Simulation summary

Formula & Symmetry & Case & Theory & Volume [Å³/atom] & observed \\
\hline
monoclinic ordered Ta0.5Nb0.5O2 & No. 14 & -1.5% biaxial strain in the (010) plane & DFT-PBE & 11.8 & - \\
monoclinic MnFe2CoB2 & No. 8 & -1.6% biaxial strain in the (001) plane & SevenNet-0 (machine-learned potential) & 8.7 & - \\
trigonal ordered Hg0.5Cd0.5S0.5Te0.5 & No. 156 & - & DFT-r2SCAN & 30.5 & - \\
Ag3Cu3In2 & Pm & - & DFT (LDA) & 15.2 & - \\
Ni4HfZrSi4 & Cmmm & +1% uniaxial strain along [010] & DFT-PBEsol & 13.4 & - \\
Fe2Co21B6 & Fm-3m & - & DFT-PBE & 9.7 & - \\
trigonal InGa2Sb3 & No. 156 & - & DFT-PBEsol & 30.4 & - \\
tetragonal LiBiTi2O6 & No. 123 & - & DFT-r2SCAN & 11.5 & - \\
orthorhombic ScIn2N3 & No. 36 & +0.5% uniaxial strain along [001] & MACE-MPA-0 (machine-learned potential) & 15.7 & - \\
cubic perovskite CsGeBr3 & - & - & PET-OMAD-S (machine-learned potential) & 32.7 & - \\
trigonal ordered Ta0.5Nb0.5C & No. 164 & - & DFT-PBE & 11.2 & - \\
Mo4S3Se4Te & Pm & -0.5% uniaxial strain along [010] & PET-OMAD-S+D3(BJ) (machine-learned potential) & 18.2 & - \\
orthorhombic CsVO3 & No. 57 & - & PBE+U & 20.9 & volume 19.11 Å³/atom (diffraction) \\
magnesite (MgCO3) & No. 167 & +1.2% uniaxial strain along [11-20] & PET-OMat-S (machine-learned potential) & 9.7 & unstrained MgCO3 (R-3c): volume 9.32 Å³/atom (diffraction) \\
cubic perovskite PbSnO3 & Pm-3m & - & revTPSS & 13.8 & PbSnO3 (Fd-3m): volume 15.39 Å³/atom (diffraction) \\
body-centered tetragonal In & - & - & DFT-r2SCAN & 26.3 & volume 25.49 Å³/atom (diffraction) \\
trigonal CaCd2As2 & No. 164 & - & DFT-PBE & 24.8 & volume 23.99 Å³/atom (diffraction) \\
rock-salt HfC & No. 225 & - & DFT-r2SCAN & 12.5 & - \\
monoclinic AuInI4 & No. 12 & at 4 GPa & PBE+D3(BJ) & 30.3 & - \\
rhombohedral CdCoSe2 & No. 160 & - & DFT (LDA) & 22.3 & - \\
monoclinic ordered Ge1.5Si1.5N4 & No. 6 & -1.5% uniaxial strain along [100] & DFT-PBEsol & 11.3 & - \\
monoclinic W3VS2Se6 & No. 6 & - & PBE+D3(BJ) & 19.0 & - \\
trigonal Ag2AuSn & No. 156 & - & RPBE & 21.0 & - \\
rhombohedral Co3PtNi3 & No. 160 & +1% uniaxial strain along [0001] & PET-OMat-S (machine-learned potential) & 11.8 & - \\
InAlPAs & Pm & - & DFT (LDA) & 23.6 & - \\
trigonal MgZn2O3 & No. 156 & P3m1 order with 17% unlike pairs & SevenNet-l3i5 (machine-learned potential) & 12.4 & - \\
orthorhombic ordered Mg0.25Zn0.75O & No. 25 & -1.5% biaxial strain in the (001) plane & rigid-ion Morse (force field) & 11.7 & - \\
ScAuSTe & Pmm2 & - & PET-OMAD-S (machine-learned potential) & 22.0 & - \\
B20 MnSi & - & -2.25% biaxial strain in the (001) plane & DFT-PBEsol & 10.8 & unstrained MnSi (P213): volume 11.82 Å³/atom (diffraction) \\
AgCuHgI4 & P222 & +2% biaxial strain in the (001) plane & PET-MAD-S 1.6 (machine-learned potential) & 36.3 & - \\
ecandrewsite (ZnTiO3) & - & - & DFT-r2SCAN & 10.3 & - \\
CdZnS2 & P-4m2 & -4.5% biaxial strain in the (001) plane & DFT-PBE & 22.1 & - \\